Relaxed structures from a DFT study of Ba on Sb's site in Sb2Se3 (Pnma)

They can include metastable forms and reference structures, such as a clean host or a free molecule. Learned potentials proposed many of the starting structures, and made any amorphous part.

A periodic cell (BaSb23Se36, charge -1), relaxed in r2SCAN+rVV10:
60
Lattice="0 0 -11.609 0 -11.9659 0 -12.0115 0 0" pbc="T T T"
Sb -4.285 -8.934 -11.181
Sb -4.281 -4.969 -11.163
Se -10.403 -1.256 -11.17
Sb -4.279 -1.011 -11.184
Se -10.411 -8.78 -11.148
Se -10.44 -5.022 -11.004
Se -6.671 -8.969 -10.119
Se -6.645 -4.982 -10.074
Se -6.67 -1.008 -10.131
Sb -11.613 -6.992 -9.722
Sb -11.616 -3.028 -9.74
Ba -0.148 -10.997 -9.621
Se -3.542 -10.963 -9.378
Se -3.459 -6.979 -9.355
Se -3.454 -2.973 -9.355
Se -9.506 -2.994 -8.051
Se -9.413 -10.975 -7.979
Se -9.502 -6.994 -8.034
Sb -5.639 -6.94 -7.802
Sb -5.632 -2.962 -7.797
Sb -5.705 -10.934 -7.709
Se -0.629 -8.951 -7.183
Se -0.646 -4.978 -7.242
Se -0.637 -1.023 -7.181
Se -4.451 -8.944 -6.441
Se -4.464 -4.946 -6.435
Se -4.448 -0.951 -6.434
Sb -10.199 -9.049 -6.26
Sb -10.206 -0.965 -6.272
Sb -10.284 -5.004 -6.228
Sb -1.721 -10.943 -5.297
Sb -1.751 -6.943 -5.343
Sb -1.762 -2.992 -5.334
Se -7.51 -7.034 -5.177
Se -7.507 -3.01 -5.176
Se -7.434 -11.008 -5.13
Se -11.335 -10.973 -4.271
Se -11.397 -6.954 -4.252
Se -11.408 -3.011 -4.244
Sb -6.278 -8.981 -3.794
Sb -6.392 -5.021 -3.793
Sb -6.264 -1.063 -3.804
Se -2.516 -8.927 -3.551
Se -2.554 -4.973 -3.526
Se -2.514 -1.012 -3.539
Se -8.489 -8.984 -2.276
Se -8.581 -4.991 -2.277
Se -8.481 -1.003 -2.282
Sb -0.324 -8.909 -1.964
Sb -0.364 -4.963 -2.032
Sb -0.312 -1.025 -1.983
Se -5.372 -10.967 -1.479
Se -5.355 -6.957 -1.492
Se -5.35 -3.018 -1.497
Se -1.64 -10.957 -0.792
Se -1.565 -6.955 -0.625
Se -1.559 -2.974 -0.625
Sb -7.786 -7.026 -0.454
Sb -7.784 -2.968 -0.453
Sb -7.76 -10.99 -0.443

A periodic cell (BaSb23Se36, charge +1), relaxed in r2SCAN+rVV10 with forces of up to 0.10 eV/Å left:
60
Lattice="0 0 -11.609 0 -11.9659 0 -12.0115 0 0" pbc="T T T"
Sb -4.215 -1.012 -11.273
Sb -4.326 -8.943 -11.246
Sb -4.246 -4.988 -11.19
Se -10.45 -8.743 -11.128
Se -10.426 -4.914 -10.914
Se -10.134 -0.922 -10.501
Se -6.564 -1.031 -10.202
Se -6.681 -8.962 -10.15
Se -6.622 -4.987 -10.121
Sb -11.645 -6.93 -9.717
Ba -0.351 -10.826 -9.579
Se -3.583 -10.969 -9.437
Se -3.456 -6.989 -9.395
Sb -11.642 -3.021 -9.417
Se -3.406 -2.989 -9.402
Se -9.386 -11.639 -8.585
Se -9.534 -7.015 -7.995
Se -9.451 -3.121 -7.939
Sb -5.715 -10.963 -7.76
Sb -5.619 -6.949 -7.837
Sb -5.568 -2.977 -7.827
Se -0.606 -4.97 -7.252
Se -0.637 -1.032 -7.221
Se -0.716 -8.895 -7.135
Se -4.481 -8.971 -6.466
Se -4.447 -4.971 -6.432
Se -4.459 -0.942 -6.435
Sb -10.218 -1.078 -6.286
Sb -10.23 -5.029 -6.192
Sb -10.381 -8.799 -6.051
Sb -1.738 -3.025 -5.374
Se -7.593 -11.01 -5.26
Sb -1.794 -10.877 -5.281
Sb -1.847 -6.924 -5.253
Se -7.553 -7.036 -5.215
Se -7.534 -3.035 -5.212
Se -11.41 -10.962 -4.253
Se -11.347 -7.004 -4.31
Se -11.36 -2.968 -4.288
Sb -6.379 -9.016 -3.865
Sb -6.433 -1.025 -3.865
Sb -6.411 -5.037 -3.799
Se -2.528 -8.894 -3.518
Se -2.413 -4.948 -3.469
Se -2.517 -1.042 -3.538
Se -8.55 -9.004 -2.292
Se -8.585 -4.985 -2.277
Se -8.59 -1.01 -2.246
Sb -0.305 -0.936 -2.178
Sb -0.258 -8.893 -1.864
Sb -0.248 -4.904 -1.81
Se -5.375 -6.982 -1.565
Se -5.34 -3.018 -1.571
Se -5.364 -10.981 -1.532
Se -1.615 -10.93 -0.837
Se -1.555 -6.896 -0.591
Sb -7.743 -10.997 -0.477
Sb -7.785 -7.027 -0.494
Se -1.358 -2.891 -0.542
Sb -7.696 -3.005 -0.447

A periodic cell (BaSb23Se36, charge -1), relaxed in r2SCAN+rVV10:
60
Lattice="0 0 -11.609 0 -11.9659 0 -12.0115 0 0" pbc="T T T"
Ba -8.199 -10.982 -11.57
Sb -4.308 -9.025 -11.327
Sb -4.305 -0.927 -11.31
Sb -4.192 -4.962 -11.064
Se -10.633 -8.977 -10.953
Se -10.631 -1.063 -10.957
Se -10.508 -5.022 -10.941
Se -6.577 -4.981 -10.064
Se -6.518 -8.831 -9.978
Se -6.508 -1.125 -9.962
Sb -11.81 -11.006 -9.575
Sb -11.739 -6.961 -9.542
Sb -11.741 -3.075 -9.54
Se -3.419 -10.955 -9.449
Se -3.322 -6.947 -9.381
Se -3.336 -3.011 -9.356
Se -9.555 -10.983 -8.106
Se -9.515 -6.997 -8.066
Se -9.517 -3.002 -8.069
Sb -5.527 -10.946 -7.83
Sb -5.488 -6.962 -7.84
Sb -5.514 -2.976 -7.817
Se -0.647 -8.974 -7.287
Se -0.604 -4.991 -7.301
Se -0.646 -1 -7.297
Se -4.401 -8.969 -6.414
Se -4.408 -0.952 -6.419
Se -4.367 -4.956 -6.348
Sb -10.265 -8.989 -6.241
Sb -10.227 -5.006 -6.238
Sb -10.267 -1.024 -6.243
Sb -1.766 -10.945 -5.36
Se -7.487 -6.988 -5.278
Sb -1.755 -6.954 -5.33
Se -7.488 -3.027 -5.269
Sb -1.758 -2.982 -5.34
Se -7.601 -10.995 -5.178
Se -11.368 -10.972 -4.33
Se -11.347 -6.996 -4.341
Se -11.351 -2.984 -4.346
Sb -6.295 -5.012 -3.978
Sb -6.5 -9.005 -3.738
Sb -6.499 -1.007 -3.745
Se -2.491 -8.947 -3.552
Se -2.503 -1.001 -3.561
Se -2.446 -4.969 -3.527
Se -8.695 -8.815 -2.32
Se -8.522 -4.989 -2.305
Se -8.697 -1.168 -2.328
Sb -0.304 -8.913 -1.996
Sb -0.323 -0.97 -2.003
Sb -0.272 -4.94 -1.932
Se -5.373 -6.994 -1.55
Se -5.323 -10.968 -1.479
Se -5.371 -2.974 -1.536
Se -1.498 -10.922 -0.667
Se -1.518 -6.92 -0.657
Se -1.529 -2.963 -0.654
Sb -7.772 -3.034 -0.556
Sb -7.764 -6.959 -0.544

A periodic cell (BaSb23Se36, charge +1), relaxed in r2SCAN+rVV10:
60
Lattice="0 0 -11.609 0 -11.9659 0 -12.0115 0 0" pbc="T T T"
Ba -8.353 -11.157 -11.301
Sb -4.185 -8.869 -11.186
Sb -4.242 -4.9 -11.24
Se -10.655 -9.002 -11.01
Se -10.503 -5.032 -10.986
Se -10.786 -1.106 -10.984
Sb -4.165 -1.042 -10.889
Se -6.607 -4.932 -10.116
Se -6.504 -8.856 -9.992
Se -6.491 -1.147 -9.81
Sb -11.861 -10.999 -9.552
Sb -11.714 -6.98 -9.586
Sb -11.782 -3.129 -9.56
Se -3.375 -6.921 -9.425
Se -3.378 -10.949 -9.295
Se -3.353 -2.974 -9.249
Se -9.609 -11.006 -8.109
Se -9.518 -7.008 -8.094
Se -9.548 -3.011 -8.088
Sb -5.605 -6.867 -7.924
Sb -5.606 -11.034 -7.832
Sb -5.59 -2.985 -7.626
Se -0.662 -8.983 -7.328
Se -0.632 -5.018 -7.302
Se -0.654 -1.017 -7.306
Se -4.375 -8.887 -6.589
Se -4.332 -5.004 -6.411
Sb -10.303 -8.975 -6.255
Sb -10.252 -5.004 -6.263
Se -4.456 -0.937 -6.343
Sb -10.289 -1.067 -6.248
Sb -1.751 -10.977 -5.37
Sb -1.768 -3.006 -5.357
Se -7.536 -10.896 -5.269
Sb -1.738 -6.957 -5.337
Se -7.538 -6.943 -5.289
Se -7.486 -3.035 -5.231
Se -11.366 -3.003 -4.362
Se -11.372 -10.989 -4.335
Sb -6.037 -8.902 -4.348
Se -11.334 -7.001 -4.336
Sb -6.31 -4.973 -3.903
Sb -6.514 -0.903 -3.713
Se -2.513 -8.958 -3.582
Se -2.55 -1.012 -3.588
Se -2.47 -4.987 -3.55
Se -8.762 -1.134 -2.369
Se -8.496 -5.115 -2.302
Se -7.804 -9.245 -2.104
Sb -0.371 -8.954 -1.994
Sb -0.4 -0.968 -2.008
Sb -0.31 -4.947 -1.943
Se -5.866 -10.595 -1.695
Se -5.402 -2.928 -1.555
Se -5.199 -6.895 -1.396
Se -1.636 -10.929 -0.713
Se -1.542 -6.932 -0.662
Sb -7.853 -3.052 -0.699
Se -1.589 -2.983 -0.667
Sb -7.562 -6.993 -0.308

A periodic cell (BaSb23Se36, charge +1), relaxed in r2SCAN+rVV10 with forces of up to 0.16 eV/Å left:
60
Lattice="0 0 -11.609 0 -11.9659 0 -12.0115 0 0" pbc="T T T"
Sb -4.266 -9.019 -11.283
Sb -4.255 -1.019 -11.26
Sb -4.204 -5.016 -11.063
Se -10.324 -1.276 -11.092
Se -10.32 -8.774 -11.05
Se -10.412 -5.024 -10.936
Se -6.66 -5.024 -10.252
Se -6.638 -8.988 -10.193
Se -6.637 -1.072 -10.195
Sb -11.587 -3.029 -9.679
Sb -11.576 -7.004 -9.643
Ba -11.999 -11.009 -9.546
Se -3.424 -10.998 -9.493
Se -3.451 -6.982 -9.391
Se -3.444 -3.053 -9.386
Se -9.488 -7.002 -7.928
Se -9.509 -2.983 -7.947
Sb -5.551 -10.975 -7.801
Sb -5.619 -6.985 -7.78
Sb -5.621 -2.99 -7.784
Se -8.995 -10.934 -7.45
Se -0.661 -4.976 -7.188
Se -0.589 -8.983 -7.111
Se -0.62 -0.99 -7.103
Se -4.348 -8.959 -6.528
Se -4.349 -1.033 -6.524
Se -4.451 -4.98 -6.432
Sb -10.275 -4.999 -6.216
Sb -10.273 -8.863 -5.968
Sb -10.301 -1.146 -5.982
Se -7.505 -11.042 -5.515
Sb -1.78 -6.91 -5.29
Sb -1.798 -2.994 -5.293
Sb -1.745 -10.939 -5.241
Se -7.464 -7.051 -5.221
Se -7.477 -3.051 -5.22
Se -11.415 -6.926 -4.189
Se -11.422 -3.029 -4.201
Se -11.381 -10.967 -4.149
Sb -6.365 -5.047 -3.809
Sb -6.358 -8.906 -3.706
Sb -6.389 -1.169 -3.733
Se -2.525 -8.917 -3.485
Se -2.534 -4.97 -3.469
Se -2.527 -1.017 -3.479
Se -8.572 -9.071 -2.3
Se -8.603 -5.033 -2.334
Se -8.581 -0.988 -2.303
Sb -0.312 -1.028 -1.959
Sb -0.326 -8.909 -1.946
Sb -0.368 -4.973 -1.882
Se -5.415 -2.923 -1.767
Se -5.412 -7.117 -1.743
Se -5.363 -11.008 -1.48
Se -1.552 -10.959 -0.696
Se -1.541 -2.984 -0.552
Sb -7.815 -7.066 -0.518
Se -1.544 -6.946 -0.546
Sb -7.814 -3.013 -0.53
Sb -7.738 -11.023 -0.378

A periodic cell (BaSb23Se36, charge +1), relaxed in r2SCAN+rVV10 with forces of up to 0.16 eV/Å left:
60
Lattice="0 0 -11.609 0 -11.9659 0 -12.0115 0 0" pbc="T T T"
Sb -4.256 -8.914 -11.342
Sb -4.249 -0.992 -11.332
Se -10.328 -8.704 -11.151
Se -10.347 -1.264 -11.193
Sb -4.228 -4.959 -11.118
Se -10.459 -4.993 -10.996
Se -6.617 -8.942 -10.212
Se -6.658 -4.963 -10.212
Se -6.606 -0.97 -10.201
Sb -11.642 -2.986 -9.764
Sb -11.623 -6.979 -9.722
Ba -11.925 -10.963 -9.632
Se -3.349 -10.938 -9.563
Se -3.466 -6.952 -9.413
Se -3.462 -2.963 -9.413
Sb -5.531 -10.912 -8.061
Se -9.522 -6.989 -8.015
Se -9.538 -2.943 -8.05
Sb -5.647 -6.93 -7.824
Sb -5.658 -2.934 -7.845
Se -8.605 -10.893 -7.352
Se -0.676 -4.946 -7.283
Se -0.617 -8.966 -7.199
Se -0.648 -0.944 -7.209
Se -4.482 -8.943 -6.525
Se -4.48 -4.924 -6.471
Se -4.526 -0.919 -6.524
Sb -10.281 -4.965 -6.33
Sb -10.332 -1.139 -6.074
Sb -10.308 -8.803 -6.025
Sb -1.797 -6.881 -5.402
Sb -1.823 -2.956 -5.386
Sb -1.787 -10.906 -5.34
Se -7.533 -6.985 -5.243
Se -7.534 -3.007 -5.238
Se -7.906 -10.992 -5.046
Se -11.415 -6.889 -4.304
Se -11.427 -2.998 -4.313
Se -11.43 -10.936 -4.238
Sb -6.326 -8.867 -3.823
Sb -6.399 -4.994 -3.84
Sb -6.314 -1.133 -3.826
Se -2.541 -8.879 -3.574
Se -2.515 -4.934 -3.572
Se -2.54 -0.998 -3.563
Se -8.52 -8.967 -2.325
Se -8.607 -4.963 -2.323
Se -8.513 -0.964 -2.325
Sb -0.342 -8.893 -2.041
Sb -0.314 -0.987 -2.048
Sb -0.378 -4.942 -1.931
Se -5.378 -6.99 -1.69
Se -5.374 -2.947 -1.69
Se -5.351 -10.94 -1.558
Se -1.546 -10.934 -0.77
Se -1.571 -6.917 -0.633
Se -1.558 -2.955 -0.63
Sb -7.732 -10.952 -0.482
Sb -7.786 -6.983 -0.529
Sb -7.778 -2.963 -0.526

A periodic cell (BaSb47Se72, charge -1), relaxed in r2SCAN+rVV10:
120
Lattice="0 11.9659 11.609 0 11.9659 -11.609 -12.0115 0 11.609" pbc="T T T"
Ba -0.174 12.961 -9.641
Se -0.631 10.917 -7.21
Se -0.628 15.001 -7.209
Sb -1.749 8.952 -5.322
Sb -1.704 12.962 -5.341
Sb -6.306 10.946 -3.825
Se -2.553 6.952 -3.545
Se -2.53 10.971 -3.531
Se -2.528 14.951 -3.531
Se -8.493 10.97 -2.293
Sb -0.322 3.035 -1.978
Sb -0.366 6.997 -2.023
Sb -0.352 10.965 -1.992
Sb -0.352 14.949 -1.991
Sb -0.362 18.918 -2.019
Se -5.351 8.975 -1.525
Se -5.37 12.961 -1.498
Se -5.355 16.945 -1.521
Se -1.568 4.992 -0.642
Se -1.529 8.975 -0.624
Se -1.528 12.959 -0.611
Se -1.529 16.942 -0.624
Se -1.563 20.927 -0.645
Sb -7.767 9.007 -0.473
Sb -7.754 12.955 -0.443
Sb -4.265 7.008 0.432
Se -10.431 10.731 0.425
Sb -4.264 10.973 0.425
Sb -4.267 14.955 0.429
Sb -4.263 18.921 0.434
Se -6.641 6.984 1.496
Se -6.659 10.968 1.467
Se -6.662 14.951 1.471
Se -3.471 4.99 2.227
Se -3.486 8.988 2.247
Se -3.502 12.961 2.245
Se -3.486 16.935 2.249
Se -3.471 20.937 2.227
Se -9.464 8.979 3.515
Se -9.462 16.937 3.516
Se -9.411 12.957 3.576
Sb -5.64 4.991 3.784
Sb -5.661 8.973 3.818
Sb -5.679 12.964 3.826
Sb -5.662 16.954 3.82
Sb -5.642 20.94 3.783
Se -0.641 6.966 4.329
Se -0.631 10.971 4.317
Se -0.633 14.949 4.315
Se -0.644 18.953 4.327
Se -4.438 2.995 5.153
Se -4.465 6.981 5.158
Se -4.474 10.968 5.168
Se -4.474 14.952 5.168
Se -4.467 18.944 5.157
Se -4.439 22.931 5.151
Sb -10.188 11.015 5.283
Sb -10.186 14.897 5.288
Sb -10.278 7.015 5.36
Sb -10.274 18.902 5.359
Sb -1.743 8.974 6.226
Sb -1.747 16.948 6.224
Sb -1.745 5.005 6.286
Sb -1.754 12.963 6.29
Se -7.492 0.993 6.419
Se -7.523 4.975 6.418
Se -7.527 8.977 6.423
Se -7.525 16.939 6.424
Se -7.52 20.945 6.418
Se -7.482 12.957 6.467
Se -11.377 4.991 7.298
Se -11.332 12.96 7.312
Se -11.391 8.947 7.356
Se -11.388 16.973 7.354
Sb -6.312 3 7.783
Sb -6.366 6.967 7.784
Sb -6.32 10.95 7.8
Sb -6.32 14.957 7.805
Sb -6.364 18.943 7.78
Se -2.526 10.935 8.031
Se -2.53 14.986 8.031
Se -2.548 7.001 8.065
Se -8.495 2.98 9.318
Se -8.538 6.98 9.334
Se -8.516 10.953 9.349
Se -8.518 14.961 9.349
Se -8.538 18.938 9.33
Sb -0.317 10.917 9.627
Se -5.361 8.948 10.117
Se -5.378 12.961 10.102
Se -5.365 16.971 10.116
Se -1.656 12.959 10.777
Sb -7.771 4.938 11.14
Sb -7.764 12.956 11.146
Sb -7.75 8.952 11.164
Sb -7.754 16.961 11.162
Se -10.435 3.226 12.034
Sb -4.286 10.938 12.011
Sb -4.287 14.99 12.014
Se -10.443 7.081 12.205
Se -10.467 10.973 12.249
Se -10.466 14.947 12.25
Se -10.443 18.841 12.204
Se -6.64 6.971 13.107
Se -6.654 10.962 13.092
Se -6.656 14.961 13.091
Sb -11.594 20.886 13.448
Sb -11.594 5.04 13.452
Sb -11.651 8.996 13.614
Sb -11.65 12.961 13.605
Sb -11.652 16.927 13.612
Se -3.536 12.962 13.818
Se -9.483 8.964 15.18
Se -9.482 12.961 15.179
Se -9.486 16.956 15.181
Sb -5.671 12.967 15.485
Sb -10.268 10.961 16.99
Sb -10.272 14.959 16.992
Se -11.373 8.964 18.91
Se -11.364 12.961 18.918

A periodic cell (BaSb47Se72, charge +1), relaxed in r2SCAN+rVV10:
120
Lattice="0 11.9659 11.609 0 11.9659 -11.609 -12.0115 0 11.609" pbc="T T T"
Ba -0.355 13.133 -9.552
Se -0.641 10.914 -7.203
Se -0.712 15.066 -7.117
Sb -1.779 8.971 -5.288
Sb -1.76 13.014 -5.207
Sb -6.389 10.945 -3.788
Se -2.556 6.988 -3.497
Se -2.539 10.971 -3.473
Se -2.524 15.009 -3.452
Se -8.562 10.969 -2.2
Sb -0.353 6.991 -1.97
Sb -0.33 10.985 -1.963
Sb -0.327 3.048 -1.876
Sb -0.302 14.96 -1.915
Sb -0.288 18.999 -1.771
Se -5.344 8.954 -1.517
Se -5.34 12.95 -1.484
Se -5.356 16.955 -1.5
Se -1.594 5.028 -0.608
Se -1.517 8.982 -0.597
Se -1.51 12.987 -0.598
Se -1.507 16.979 -0.531
Se -1.374 21.027 -0.505
Sb -7.701 8.967 -0.409
Sb -7.719 12.949 -0.427
Sb -4.185 10.956 0.418
Sb -4.256 14.965 0.448
Sb -4.258 6.962 0.461
Sb -4.253 18.952 0.458
Se -10.169 11.042 1.137
Se -6.641 6.966 1.514
Se -6.55 10.944 1.47
Se -6.638 14.962 1.502
Se -3.486 4.965 2.248
Se -3.457 12.958 2.245
Se -3.447 8.957 2.253
Se -3.484 16.961 2.265
Se -3.474 20.959 2.254
Se -9.374 12.271 3.045
Se -9.516 16.981 3.581
Se -9.431 8.784 3.72
Sb -5.631 4.986 3.835
Sb -5.605 8.972 3.835
Sb -5.645 12.948 3.792
Sb -5.666 16.962 3.806
Sb -5.642 20.939 3.814
Se -0.652 7.017 4.38
Se -0.664 10.984 4.358
Se -0.669 14.948 4.373
Se -0.627 18.931 4.366
Se -4.448 2.983 5.197
Se -4.44 6.968 5.205
Se -4.458 10.979 5.189
Se -4.503 14.945 5.172
Se -4.49 18.945 5.193
Se -4.479 22.937 5.22
Sb -10.21 10.853 5.295
Sb -10.22 19.038 5.277
Sb -10.303 6.863 5.548
Sb -10.401 15.186 5.596
Sb -1.726 8.959 6.229
Sb -1.788 13.002 6.264
Sb -1.83 16.917 6.338
Sb -1.792 5.075 6.369
Se -7.521 8.957 6.438
Se -7.613 12.953 6.372
Se -7.575 16.941 6.419
Se -7.565 20.938 6.448
Se -7.535 1.005 6.461
Se -7.512 4.972 6.459
Se -11.313 17.003 7.331
Se -11.438 4.95 7.366
Se -11.385 8.977 7.352
Se -11.372 12.998 7.405
Sb -6.418 14.931 7.749
Sb -6.32 2.996 7.835
Sb -6.349 6.96 7.84
Sb -6.417 10.983 7.762
Sb -6.404 18.939 7.811
Se -2.556 10.935 8.07
Se -2.561 14.975 8.091
Se -2.439 7.018 8.173
Se -8.509 2.967 9.363
Se -8.539 6.968 9.354
Se -8.564 10.965 9.361
Sb -0.351 10.999 9.442
Se -8.564 14.953 9.365
Se -8.556 18.953 9.388
Se -5.374 8.977 10.099
Se -5.405 12.962 10.124
Se -5.394 16.939 10.109
Se -1.657 12.967 10.809
Sb -7.765 4.945 11.161
Sb -7.75 8.966 11.167
Sb -7.785 12.956 11.177
Sb -7.773 16.944 11.179
Sb -4.316 10.96 12.016
Sb -4.343 14.967 12.009
Se -10.463 3.263 12.1
Se -10.446 7.106 12.227
Se -10.476 11.007 12.266
Se -10.474 14.956 12.286
Se -10.448 18.92 12.357
Se -6.635 6.989 13.116
Se -6.678 10.961 13.099
Se -6.695 14.961 13.114
Sb -11.625 5.098 13.485
Sb -11.696 9.037 13.579
Sb -11.68 12.977 13.632
Sb -11.67 16.932 13.662
Se -3.614 12.953 13.844
Sb -11.618 20.856 13.849
Se -9.499 9.039 15.157
Se -9.502 12.978 15.2
Se -9.49 16.926 15.243
Sb -5.715 12.963 15.55
Sb -10.297 10.998 17.038
Sb -10.269 14.944 16.987
Se -11.372 8.997 18.947
Se -11.419 12.966 18.957

A periodic cell (BaSb23Se36, charge +1), relaxed in HSE06:
60
Lattice="0 0 -11.609 0 -11.9659 0 -12.0115 0 0" pbc="T T T"
Sb -4.34 -8.937 -11.269
Sb -4.245 -1.015 -11.288
Sb -4.258 -4.985 -11.198
Se -10.466 -8.735 -11.111
Se -10.42 -4.913 -10.907
Se -10.155 -0.953 -10.484
Se -6.658 -8.966 -10.164
Se -6.567 -1.033 -10.209
Se -6.606 -4.989 -10.141
Sb -11.605 -6.916 -9.706
Ba -0.353 -10.84 -9.579
Se -3.607 -10.971 -9.471
Se -3.481 -6.988 -9.433
Sb -11.616 -3.041 -9.421
Se -3.434 -2.987 -9.441
Se -9.394 -11.678 -8.597
Se -9.556 -6.995 -7.966
Se -9.455 -3.118 -7.929
Sb -5.67 -10.961 -7.76
Sb -5.588 -6.949 -7.849
Sb -5.539 -2.973 -7.841
Se -0.6 -4.97 -7.225
Se -0.634 -1.042 -7.208
Se -0.705 -8.892 -7.123
Se -4.475 -8.966 -6.478
Se -4.451 -4.971 -6.456
Se -4.455 -0.95 -6.454
Sb -10.234 -1.087 -6.311
Sb -10.247 -5.019 -6.192
Sb -10.405 -8.769 -6.027
Sb -1.718 -3.018 -5.367
Sb -1.772 -10.865 -5.26
Se -7.573 -11.014 -5.235
Se -7.551 -7.039 -5.203
Sb -1.84 -6.922 -5.244
Se -7.53 -3.032 -5.203
Se -11.411 -10.953 -4.259
Se -11.369 -6.998 -4.315
Se -11.366 -2.956 -4.306
Sb -6.412 -9.019 -3.856
Sb -6.452 -1.032 -3.854
Sb -6.446 -5.037 -3.798
Se -2.508 -1.036 -3.556
Se -2.5 -8.891 -3.519
Se -2.39 -4.949 -3.485
Se -8.529 -9.006 -2.261
Se -8.561 -4.992 -2.25
Se -8.553 -1.008 -2.225
Sb -0.327 -0.933 -2.189
Sb -0.276 -8.888 -1.848
Sb -0.275 -4.901 -1.823
Se -5.362 -3.021 -1.556
Se -5.386 -10.981 -1.514
Se -5.392 -6.981 -1.549
Se -1.614 -10.933 -0.847
Se -1.547 -6.889 -0.605
Se -1.356 -2.894 -0.564
Sb -7.736 -11.002 -0.46
Sb -7.765 -7.032 -0.485
Sb -7.686 -3.011 -0.439

A periodic cell (BaSb23Se36, charge -1), relaxed in HSE06:
60
Lattice="0 0 -11.609 0 -11.9659 0 -12.0115 0 0" pbc="T T T"
Sb -4.299 -8.928 -11.2
Sb -4.291 -4.968 -11.176
Se -10.418 -1.257 -11.157
Sb -4.296 -1.008 -11.202
Se -10.42 -8.771 -11.135
Se -10.425 -5.016 -11.002
Se -6.652 -8.972 -10.137
Se -6.621 -4.984 -10.087
Se -6.655 -1.006 -10.148
Sb -11.568 -6.978 -9.718
Sb -11.57 -3.037 -9.732
Ba -0.155 -10.989 -9.623
Se -3.571 -10.959 -9.411
Se -3.485 -6.983 -9.39
Se -3.48 -2.966 -9.392
Se -9.437 -10.979 -7.95
Se -9.516 -6.994 -8.005
Se -9.518 -3.002 -8.021
Sb -5.608 -6.939 -7.816
Sb -5.601 -2.961 -7.811
Sb -5.66 -10.933 -7.709
Se -0.616 -8.943 -7.175
Se -0.644 -4.979 -7.221
Se -0.624 -1.03 -7.172
Se -4.448 -8.941 -6.453
Se -4.464 -4.948 -6.462
Se -4.447 -0.955 -6.447
Sb -10.212 -9.059 -6.261
Sb -10.216 -0.964 -6.276
Sb -10.305 -5.01 -6.22
Sb -1.703 -10.941 -5.297
Sb -1.735 -6.94 -5.34
Sb -1.745 -2.988 -5.331
Se -7.501 -7.034 -5.158
Se -7.498 -3.007 -5.158
Se -7.431 -11.005 -5.114
Se -11.346 -10.974 -4.286
Se -11.412 -6.955 -4.26
Se -11.423 -3.016 -4.252
Sb -6.312 -8.984 -3.78
Sb -6.417 -5.021 -3.787
Sb -6.303 -1.059 -3.787
Se -2.497 -8.936 -3.568
Se -2.499 -1.002 -3.559
Se -2.547 -4.972 -3.549
Se -8.471 -8.981 -2.245
Se -8.547 -4.996 -2.247
Se -8.465 -1.011 -2.247
Sb -0.352 -8.905 -1.969
Sb -0.394 -4.963 -2.047
Sb -0.342 -1.028 -1.988
Se -5.392 -10.966 -1.468
Se -5.378 -6.956 -1.475
Se -5.372 -3.017 -1.479
Se -1.643 -10.959 -0.801
Se -1.56 -6.953 -0.643
Se -1.553 -2.979 -0.644
Sb -7.748 -10.992 -0.427
Sb -7.772 -7.031 -0.44
Sb -7.768 -2.973 -0.44

A periodic cell (BaSb23Se36, charge +1), relaxed in DD-RSH-CAM:
60
Lattice="0 0 -11.609 0 -11.9659 0 -12.0115 0 0" pbc="T T T"
Sb -4.334 -8.94 -11.268
Sb -4.237 -1.014 -11.289
Sb -4.252 -4.986 -11.199
Se -10.463 -8.739 -11.114
Se -10.421 -4.914 -10.911
Se -10.15 -0.943 -10.484
Se -6.661 -8.966 -10.159
Se -6.566 -1.034 -10.205
Se -6.608 -4.988 -10.134
Sb -11.617 -6.919 -9.707
Ba -0.351 -10.84 -9.579
Se -3.605 -10.971 -9.463
Se -3.475 -6.99 -9.427
Sb -11.628 -3.035 -9.42
Se -3.426 -2.987 -9.435
Se -9.39 -11.669 -8.597
Se -9.549 -7.002 -7.971
Se -9.451 -3.117 -7.936
Sb -5.686 -10.96 -7.757
Sb -5.597 -6.949 -7.847
Sb -5.545 -2.974 -7.837
Se -0.605 -4.972 -7.231
Se -0.637 -1.043 -7.209
Se -0.707 -8.889 -7.124
Se -4.476 -8.967 -6.471
Se -4.45 -4.971 -6.445
Se -4.457 -0.946 -6.445
Sb -10.227 -1.085 -6.308
Sb -10.243 -5.02 -6.191
Sb -10.396 -8.776 -6.029
Sb -1.724 -3.02 -5.366
Sb -1.779 -10.867 -5.263
Se -7.577 -11.017 -5.243
Se -7.551 -7.04 -5.212
Sb -1.843 -6.921 -5.247
Se -7.53 -3.035 -5.213
Se -11.408 -10.956 -4.256
Se -11.363 -6.995 -4.311
Se -11.362 -2.958 -4.301
Sb -6.402 -9.019 -3.86
Sb -6.444 -1.034 -3.858
Sb -6.438 -5.038 -3.8
Se -2.512 -1.038 -3.551
Se -2.508 -8.891 -3.516
Se -2.394 -4.948 -3.477
Se -8.535 -9.006 -2.268
Se -8.57 -4.99 -2.257
Se -8.562 -1.009 -2.232
Sb -0.32 -0.933 -2.191
Sb -0.267 -8.889 -1.85
Sb -0.263 -4.897 -1.818
Se -5.39 -6.981 -1.556
Se -5.36 -3.022 -1.563
Se -5.383 -10.981 -1.522
Se -1.616 -10.934 -0.848
Se -1.544 -6.888 -0.596
Se -1.356 -2.889 -0.555
Sb -7.741 -11.002 -0.461
Sb -7.773 -7.03 -0.486
Sb -7.693 -3.009 -0.44
